First-principles data

B3LYP run on L10 MnPt finished: E_f = -0.88 eV/atom
PBEsol run on magnetite (Fe3O4) [Fd-3m] finished: magnetic moment = 0.57 Bohr magnetons per atom [experiment: saturation moment per atom 0.6 μB (0 K)]
r2SCAN+D4 run on BaEr2ZnO5 [Pnma] (remark: 4f levels left out) finished: theoretical band-gap energy = 3.66 eV
LDA run on Ba3Zr2S7 [P4_2/mnm] finished: E_f = -1.99 eV/atom
PET-MAD (a learned potential that was trained on r2SCAN), at its own relaxed structure and not DFT's run on NaCl-type ThN finished: V/N = 16.8 Å^3/atom [experiment: volume 17.07 Å³/atom (diffraction)]
HSEsol run on Li3BO3 [P21/c] finished: lattice parameter a = 3.213 angstrom, b-axis lattice constant = 9.087 angstrom, c-axis lattice parameter = 8.220 angstrom, crystallographic angle β = 100.93 degrees
r2SCAN+rVV10 run on B1 NbC finished: E_f = -0.67 eV/atom [experiment: formation enthalpy -33.3 kcal/mol, or -0.722 eV/atom]
r2SCANh run on NaBa2Cu3S5 [C2/m] finished: V/N = 21.4 Å^3/atom [experiment: volume 21.35 Å³/atom (293 K, diffraction)]
B3LYP run on columbite CoNb2O6 finished: static dielectric constant ε_0 = 25.5 [experiment: static permittivity 22 (ceramic, at 6.7 GHz)]
vdW-DF-cx run on Li2BeF4 [R-3] finished: V/N = 11.3 Å^3/atom [experiment: volume 10.82 Å³/atom (diffraction)]
LDA run on orthorhombic perovskite ScAlO3 finished: shear modulus (isotropic average) = 132 GPa, isotropic Young's modulus = 334 GPa, ν (polycrystalline) = 0.264, single-crystal elastic constant C11 = 472 GPa, single-crystal elastic constant C12 = 167 GPa, single-crystal elastic constant C13 = 152 GPa [experiment: shear modulus 140 GPa (perovskite, isotropic aggregate)]
RPBE run on Ba2GdInTe5 [Cmc21] (remark: in its own antiferromagnetic order) finished: magnetic moment = 0.00 Bohr magnetons per atom
B3LYP run on rhombohedral Sm finished: V/N = 35.4 Å^3/atom [experiment: volume 33.12 Å³/atom (diffraction)]
r2SCAN+D4 run on NaV2O4 [C2/c] finished: lattice parameter a = 11.659 angstrom, b-axis lattice constant = 5.750 angstrom, c-axis lattice parameter = 5.054 angstrom, crystallographic angle β = 107.44 degrees
vdW-DF-cx run on Ni3Si [Pm-3m] finished: compression modulus = 230 GPa
BEEF-vdW run on IrSe2 [Pnma] finished: theoretical band-gap energy = 0.00 eV [experiment: optical gap 1.0 eV (orthorhombic, polycrystal, p-type, approximate value)]